First-principles data

Crystal  Space group  System  Method  Remark  net magnetization [μB per atom]  expt.
Ta2VSnSe8  P3m1  -  BEEF-vdW  -  0.1  -
Fe6Sc2N  P4/mmm  -  PBEsol  -  1.1  -
Mn2PbAl  P4/mmm  -  HSE03  doubtful: the cells may differ in a second way, such as a distortion that only some of them made, so their differences needn't come from the stated change  1.9  -
Mn2CSb  P63/mmc  -  SCAN  -  1.3  -
Co5Ni6Al  Immm  -  PBEsol  -  0.9  -
Cs3RbRhO4  Cm  sheared by +5.4% between the [010] and [100] axes  mBEEF  -  0.3  -
BaTaCoO6  P312  moments aligned in the same direction  N12  -  0.2  -
Sc3CoIn2  P4/mmm  external pressure of 10 GPa  PBEsol  -  0.0  -
Mn2TiS4  Cm  (001) biaxial strain, ε = -0.8%  WC  -  1.3  -
TaMoCo5Pt  P4/mmm  -  MGGAC  -  0.3  -
Sc6Ru4FeCo  P4/mmm  +1% uniaxial strain along [100]  PBEsol+SOC  -  0.1  -
Fe2PdB2  P4/mbm  -  PBEsol  -  0.7  -
TiPt2Al4  R-3m  (11-20) biaxial strain, ε = +1.5%  PBEsol  -  0.1  -
La2YMn4Sn4  Immm  external pressure of 4 GPa  r2SCAN  not the ground state  1.5  -
Pt3CuNi4  Pmm2  -  PBEsol  -  0.4  -
USn  R-3m  -  SOGGA  -  1.0  -
FeCo2Ga3  P4/mmm  -  PBEsol  -  0.0  -
Eu3SnZnTe5  R3m  +3% biaxial strain in the (0001) plane  PBEsol  -  2.1  -
PtNi3  I4/mmm  -  PBEsol  -  0.6  Ni0.75Pt0.25 (alloy): saturation moment per atom 0.44 μB
Mn3WO6  R-3  [11-20] axis strained uniaxially by -1%  r2SCAN  not the ground state  1.5  -
Mn2AlB2 MAB phase  -  [001] axis strained uniaxially by +2%  rVV10  -  0.2  -
Rb3CrS4  I-43m  constrained to the Rb3CrSe4 lattice  PBEsol  -  0.1  -
NiTiO3  R32  R32 ordering, 75% unlike pairs  PBEsol  -  0.4  NiTiO3 (R-3): saturation moment per atom 0.446 μB (in a saturating field, 1.5 K, pulsed-field magnetisation)
CeCoSb2  P4/nmm  spins parallel  PBEsol  -  0.2  -